DFT results

We ran SevenNet-l3i5 (machine-learned potential) on SrZn2Ge2 in I4/mmm, no. 139 and found that its volume is 21.1 Å3/atom.
When rhombohedral LaAlO3 in R-3c, no. 167 (at 3 gigapascals) is calculated with SCAN, the volume is 10.7 Å3/atom. Experimentally, LaAlO3 (R-3c) at ambient pressure has a volume of 11.05 Å³/atom (diffraction).